{"formula": "Ca2CuSbO4", "sg": "P4/mmm", "xc": "r2SCAN+D3(BJ)", "calculated band gap [eV]": 0.0}
{"formula": "Zn2SSe", "sg": "P3m1", "xc": "GGA-PBEsol", "volume [Å³ per atom]": 21}
{"formula": "MgZnO2", "sg": "R3m", "case": "-2% biaxial strain in the (10-10) plane", "xc": "PBE+D3", "calculated smallest direct gap [eV]": 1.691, "expt.": "MgZnO2 (alloy, P63mc): band gap = 4.5 eV (film)"}
{"formula": "Tl2SrPbI6", "sg": "C2/m", "case": "-4.5% biaxial strain in the (001) plane, other dimensions held", "xc": "PET-MAD-S 1.6 (machine-learned potential)", "energy relative to the unstrained cell [meV/atom]": 22.87, "mean in-plane stress, positive in tension [GPa]": -2.138}